First-principles data

## In₂AlGaO₆ (space group No. 146)
PBEsol results
density ρ: 6.180 g/cm³
mean nearest-neighbor separation: 1.987 Å
unit-cell parameter a: 5.294 Å
lattice parameter c: 14.03 Å
mean Al–neighbor distance (6 nearest neighbors): 1.957 Å
mean Ga–neighbor distance (6 nearest neighbors): 2.006 Å

## Bi₄O₄Br₃Cl (space group No. 107)
PBE+D3(BJ) results
density ρ: 7.967 g/cm³
mean nearest-neighbor separation: 2.608 Å
unit-cell parameter a: 5.555 Å
lattice parameter c: 15.87 Å
mean Br–neighbor distance (18 nearest neighbors): 3.595 Å
mean Cl–neighbor distance (18 nearest neighbors): 3.559 Å

## Nb2TiMoS8 (space group Pm)
r2SCAN results
density ρ: 4.246 g/cm³
mean nearest-neighbor separation: 2.397 Å
unit-cell parameter a: 6.157 Å
lattice constant b: 3.341 Å
lattice parameter c: 11.14 Å
lattice angle β of the conventional cell: 90.60 °

## Bi₂Sb₂S₃TeSe₂ (space group No. 6)
PBE+D3(BJ) results
density ρ: 6.484 g/cm³
mean nearest-neighbor separation: 2.796 Å
unit-cell parameter a: 7.021 Å
lattice constant b: 4.054 Å
lattice parameter c: 18.93 Å
lattice angle β of the conventional cell: 97.27 °

## Ti₂TaNbCo₁₂ (space group No. 139)
PBE results
density ρ: 9.413 g/cm³
mean nearest-neighbor separation: 2.542 Å
unit-cell parameter a: 5.127 Å
lattice parameter c: 14.45 Å
mean Nb–neighbor distance (12 nearest neighbors): 2.575 Å
mean Ta–neighbor distance (12 nearest neighbors): 2.576 Å

## Cr3Si (space group Pm-3n)
r2SCAN results
density ρ: 6.834 g/cm³
mean nearest-neighbor separation: 2.302 Å
unit-cell parameter a: 4.472 Å
mean Cr–neighbor distance (14 nearest neighbors): 2.599 Å
expt.: density = 6.45 g/cm³ (cubic, theoretical density), a = 4.558 Å (cubic)

## Al₃GaSb₂As₂ (space group No. 35)
PBEsol results
density ρ: 4.360 g/cm³
mean nearest-neighbor separation: 2.528 Å
unit-cell parameter a: 8.363 Å
lattice constant b: 8.365 Å
lattice parameter c: 5.924 Å
mean Sb–neighbor distance (4 nearest neighbors): 2.628 Å

## germanium-IV
r2SCAN results
density ρ: 5.711 g/cm³
mean nearest-neighbor separation: 2.429 Å
unit-cell parameter a: 6.965 Å
mean Ge–neighbor distance (4 nearest neighbors): 2.489 Å
expt.: density = 5846 kg/m³, or 5.846 g/cm³ (δ, cubic, metastable, decompressed from high pressure), a = 6.932 Å

## Y₄AsPSe₃ (space group No. 187)
r2SCAN results
density ρ: 4.679 g/cm³
mean nearest-neighbor separation: 2.820 Å
unit-cell parameter a: 8.569 Å
lattice parameter c: 3.898 Å
mean As–neighbor distance (6 nearest neighbors): 3.247 Å
mean P–neighbor distance (6 nearest neighbors): 3.053 Å

## Y6Fe3Cu (space group P-3)
PBEsol results
density ρ: 5.901 g/cm³
mean nearest-neighbor separation: 2.734 Å
unit-cell parameter a: 7.476 Å
lattice parameter c: 4.444 Å
mean Cu–neighbor distance (2 nearest neighbors): 2.222 Å
mean Fe–neighbor distance (2 nearest neighbors): 2.707 Å

## Ta₂WNb₂MoC₃N₃ (space group No. 8)
r2SCAN results
density ρ: 11.81 g/cm³
mean nearest-neighbor separation: 2.185 Å
unit-cell parameter a: 5.158 Å
lattice constant b: 8.927 Å
lattice parameter c: 5.530 Å
lattice angle β of the conventional cell: 90.01 °

## HfTiGe₂O₈ (space group No. 2)
PBEsol results
density ρ: 6.667 g/cm³
mean nearest-neighbor separation: 1.913 Å
unit-cell parameter a: 4.557 Å
lattice constant b: 5.417 Å
lattice parameter c: 5.452 Å
mean Ti–neighbor distance (6 nearest neighbors): 1.967 Å

## Mo3WGe4Si4 (space group I4mm)
PBEsol results
density ρ: 8.606 g/cm³
mean nearest-neighbor separation: 2.615 Å
unit-cell parameter a: 4.593 Å
lattice parameter c: 16.00 Å
mean W–neighbor distance (10 nearest neighbors): 2.654 Å
mean Mo–neighbor distance (10 nearest neighbors): 2.652 Å

## Hf₂Sn₂S₅Se₂Te (space group No. 1)
PBE results
density ρ: 5.460 g/cm³
mean nearest-neighbor separation: 2.582 Å
unit-cell parameter a: 7.509 Å
lattice constant b: 7.537 Å
lattice parameter c: 7.594 Å
mean Sn–neighbor distance (6 nearest neighbors): 2.733 Å

## Sr₄ZrTiMn₂O₁₂ (space group No. 139)
LDA results
remark: not the ground state
density ρ: 5.665 g/cm³
mean nearest-neighbor separation: 2.039 Å
unit-cell parameter a: 5.498 Å
lattice parameter c: 15.35 Å
mean Ti–neighbor distance (6 nearest neighbors): 1.911 Å
mean Zr–neighbor distance (6 nearest neighbors): 2.021 Å

## ordered HgTe₀.₅Se₀.₅ (space group No. 115)
PBEsol results
density ρ: 7.943 g/cm³
mean nearest-neighbor separation: 2.716 Å
mean Te–neighbor distance (4 nearest neighbors): 2.799 Å
mean Se–neighbor distance (4 nearest neighbors): 2.689 Å